1. Sc2ZnSnN4 (Pm): r2SCAN meta-GGA V/N 14.0 Å^3/atom
2. Cd2 Zr1 (I4₁/amd, No. 141), biaxial ε∥ = -1.5%, (001) plane: r2SCAN meta-GGA V/N 21.1 Å^3/atom
3. Hf1 Ni7 (P6̄m2, No. 187): MACE-MPA-0 (machine-learned potential) V/N 11.9 Å^3/atom
4. carbon dioxide (Pbcn, No. 60), biaxial ε∥ = -0.75%, (100) plane: PET-MAD-S 1.6+D3(BJ) (machine-learned potential) V/N 14.4 Å^3/atom; vs measured: unstrained CO2 (Pa-3): volume = 14.82 Å³/atom (150 K, diffraction)
5. SnCd3STe3 (P3m1), +0.8% biaxial strain in the (11-20) plane: r2SCAN meta-GGA V/N 34.2 Å^3/atom
6. magnesium aluminate spinel: MACE-MPA-0 (machine-learned potential) V/N 9.7 Å^3/atom; vs measured: volume = 9.42 Å³/atom (diffraction)
7. Ba4 Ge4 Mg1 Sr3 (Pm, No. 6): r2SCAN meta-GGA V/N 34.5 Å^3/atom
8. HfAuZn4 (P6/mmm): OFR2 V/N 15.5 Å^3/atom
9. Cu2 La3 (I4/mmm, No. 139): GGA-PBEsol V/N 25.0 Å^3/atom
10. Ga2 Ti1 (Cmmm, No. 65): GGA-PBEsol V/N 15.3 Å^3/atom
11. Cu9 Pd2 Pt1 (P4/mmm, No. 123), uniaxially strained by -3% along [100]: GGA-PBEsol V/N 12.2 Å^3/atom
12. As2 Ga6 In1 P5 (R3m, No. 160): GGA-PBEsol V/N 21.5 Å^3/atom
13. C4 Hf1 Si3 (Amm2, No. 38), Pm atomic arrangement: r2SCAN meta-GGA V/N 11.7 Å^3/atom
14. Ba1 Bi1 Cd1 F1 (P4/nmm, No. 129): GGA-PBEsol V/N 26.0 Å^3/atom
15. Ni2 Np1 Si2 (I4/mmm, No. 139): DFT-LDA (remark: not the ground state) V/N 14.0 Å^3/atom
16. Au4 Ti1 (I4/m, No. 87): PET-MAD-S 1.6 (machine-learned potential) V/N 17.0 Å^3/atom